Calculated properties

With DFT-r2SCAN, we obtain for double perovskite RuLa2NaO6 a cell volume per atom of 13.3 Å^3/atom. Experimentally, it has a volume of 13.24 Å³/atom (diffraction). With r2SCAN with spin–orbit coupling, we obtain for holes in InSb3S6 (space group P21/m) (remark: The undoped crystal's own electrons and holes change the coefficient by 10 μV/K or more up to 10¹⁸ per cm³ at 900 K, and the second set's often at heavier doping and lower temperature too. Those values hang on the gap, and on giving electrons and holes the same relaxation time. r2SCAN usually makes a gap too narrow. HSE06 gives these bands a gap of 1.72 eV) a Seebeck coefficient (1e+18 cm⁻³ doping, 600 K) of 689 μV/K, a Seebeck coefficient (1e+19 cm⁻³ doping, 600 K) of 491 μV/K, a Seebeck coefficient (1e+20 cm⁻³ doping, 600 K) of 294 μV/K and a Seebeck coefficient (1e+21 cm⁻³ doping, 600 K) of 111 μV/K. Calculations on ZnSiAsP (space group I212121) with DFT-r2SCAN yield a hole polaron binding energy (Fröhlich model) of 7 meV and an electron polaron binding energy (Fröhlich model) of 7 meV. With DFT-r2SCAN, we obtain for YFe3 (space group P63/mmc) a highest phonon frequency ω_max of 287 1/cm, a mean vibrational frequency of 170 1/cm, a Debye temperature ΘD based on the mean phonon frequency ⟨ω⟩ of 326 K, a maximum phonon gap width Δω_max of 27 1/cm, an E_ZPE of 31.6 meV per atom and a specific heat at constant volume at 298 K of 0.366 J/g·K. Calculations on KCdAs (space group P4/nmm) with r2SCAN and r2SCAN+rVV10 yield a highest polar longitudinal optical phonon frequency of 190 1/cm. With DFT-r2SCAN, we obtain for Zn3Ni2Si (space group Fd-3m) a mean vibrational wavenumber of the Ni sublattice of 205 1/cm, a mean vibrational wavenumber of the Zn sublattice of 136 1/cm and a mean vibrational wavenumber of the Si sublattice of 312 1/cm. Calculations on Mn2BaSb2 (space group I4/mmm) with r2SCAN+rVV10 yield a vibrational free energy at 50 K of 21 meV per atom, a vibrational free energy at 100 K of 15 meV per atom, a vibrational free energy at 200 K of -12 meV per atom, a vibrational free energy at 298 K of -51 meV per atom, a vibrational free energy at 600 K of -212 meV per atom and a vibrational free energy at 1000 K of -487 meV per atom. Calculations on Sn2ZnBeAs4 (space group I-4) with DFT-r2SCAN yield a maximum squared thickness-shear coupling factor of 0.1 %, a max. e31,f (clamped film) of 0.08 C m⁻² and an energy harvesting figure of merit in the optimum orientation of 0.1 GPa. With r2SCAN and r2SCAN+rVV10, we obtain for Ba3As4 (space group Fdd2) a highest polar longitudinal optical phonon frequency of 235 1/cm. Calculations on RhLi3H4 (space group Cmcm) with HSE06 with spin–orbit coupling yield a Seebeck coefficient Sa of the undoped material at 600 K of -69 μV/K, a Seebeck coefficient Sa of the undoped material at 900 K of -34 μV/K, an intrinsic Seebeck coefficient along the b axis at 600 K of -861 μV/K, an intrinsic Seebeck coefficient along the b axis at 900 K of -598 μV/K, an undoped thermopower at 600 K with ∇T along c of -737 μV/K and an undoped thermopower at 900 K with ∇T along c of -529 μV/K. Calculations on SnRhSbO6 (space group P42nm) (T = 600 K) with DFT-r2SCAN yield a κph ∥ a of 13 W m⁻¹ K⁻¹, a κL along b of 13 W m⁻¹ K⁻¹ and a lattice thermal conductivity κl in the c direction of 18 W m⁻¹ K⁻¹. Calculations on Mg3Sb2 (space group P-3m1) with r2SCAN+rVV10 yield a specific heat at constant volume at 298 K of 0.373 J/g·K. Calculations on Sc2S3 (scandium sesquisulfide) (space group Pnma) with DFT-r2SCAN yield a Sc a-axis RMS displacement at 298 K of 0.082 Å, an rms displacement u_rms of Sc along [010] at T = 298 K of 0.107 Å, a u_rms,∥c(Sc, 298 K) of 0.095 Å, a S a-axis RMS displacement at 298 K of 0.086 Å, an rms displacement u_rms of S along [010] at T = 298 K of 0.107 Å and a u_rms,∥c(S, 298 K) of 0.093 Å. Calculations on IrAsP (space group P21/c) with HSE06 with spin–orbit coupling yield a 600 K intrinsic carrier concentration of 2.3e+14 cm⁻³ and a 900 K intrinsic carrier concentration of 3.5e+16 cm⁻³. Calculations on free holes in PdTa2Se6 (space group C2/m) with r2SCAN with spin–orbit coupling (remark: The undoped crystal's own electrons and holes change the coefficient by 10 μV/K or more up to 10²⁰ per cm³ at 300 K, up to 10²⁰ at 600 K and up to 10²¹ at 900 K, and the second set's often at heavier doping and lower temperature too. Those values, of which some even have their sign reversed, hang on the overlap, and on giving electrons and holes the same relaxation time. r2SCAN can close a real gap. HSE06 gives these bands no gap) yield a Seebeck coefficient (1e+18 cm⁻³ doping, 300 K) of -15 μV/K, a Seebeck coefficient (1e+19 cm⁻³ doping, 300 K) of -15 μV/K, a Seebeck coefficient (1e+20 cm⁻³ doping, 300 K) of -14 μV/K and a Seebeck coefficient (1e+21 cm⁻³ doping, 300 K) of 3 μV/K. With r2SCAN+rVV10, we obtain for chalcopyrite In0.5Ga0.5Sb (T = 300 K) a cubic force at classical thermal amplitudes (% of harmonic) of 18, a 100 × τ_4ph⁻¹/τ_total⁻¹ for heat-carrying modes of 16 and a Wigner coherence term as a percentage of total κL of 1. Calculations on BaHfS3 (barium hafnium sulfide) (space group Pnma) with DFT-r2SCAN yield a high-frequency dielectric constant of 7.61, a lattice contribution to the static dielectric constant of 40.8, a refractive index n of 2.76, a birefringence δ of 0.015, a below-gap reflectance of 0.219 and an optical polarizability of 20.2 Å³ per formula unit. With DFT-r2SCAN, we obtain for danburite (CaSi2B2O8) (T = 600 K) a phonon frequency at which cumulative κ_lat reaches 50% of the total of 80 1/cm and a phonon frequency at which cumulative κ_lat reaches 90% of the total of 383 1/cm. With DFT-r2SCAN, we obtain for SrSiF6 (space group R-3m) (remark: has imaginary modes) a static dielectric constant ε0 of 8.5. Calculations on TlVO2(SO4)·3H2O (space group P21) with DFT-r2SCAN (remark: without LO-TO splitting) yield a maximum zone-center phonon frequency (no LO-TO splitting) of 3672 1/cm. With DFT-r2SCAN, we obtain for ZnBeGe2As4 (space group I-4) a highest polar longitudinal optical phonon frequency of 512 1/cm. With DFT-r2SCAN, we obtain for orthorhombic perovskite lanthanum gallium oxide (T = 600 K) a lattice thermal conductivity (kL) of 2.6 W m⁻¹ K⁻¹, a kL (no isotope scattering) of 2.6 W m⁻¹ K⁻¹, a lattice contribution to the thermal conductivity with 100 nm grains of 2.3 W m⁻¹ K⁻¹, a lattice contribution to the thermal diffusivity of 0.80 mm²/s, a constant-volume volumetric heat capacity ρc_v of 3.30 MJ/(m³ K) and a heat-capacity-weighted anharmonic linewidth (% of frequency) of 6.8. Calculations on free carriers (electrons) in ordered Ga0.25Al0.75As (space group P-43m) with r2SCAN with spin–orbit coupling yield a Seebeck coefficient (1e+18 cm⁻³ doping, 300 K) of -263 μV/K, a Seebeck coefficient (1e+19 cm⁻³ doping, 300 K) of -104 μV/K and a Seebeck coefficient (1e+20 cm⁻³ doping, 300 K) of -65 μV/K. With r2SCAN+rVV10, we obtain for ordered Mg0.5Cd0.5Te (space group R3m) a u_rms,∥c(Mg, 298 K) of 0.146 Å, a root-mean-square displacement of magnesium perpendicular to the c axis at 298 K of 0.147 Å, a u_rms,∥c(Cd, 298 K) of 0.157 Å, a root-mean-square displacement of cadmium perpendicular to the c axis at 298 K of 0.157 Å, a u_rms,∥c(Te, 298 K) of 0.135 Å and a root-mean-square displacement of tellurium perpendicular to the c axis at 298 K of 0.136 Å.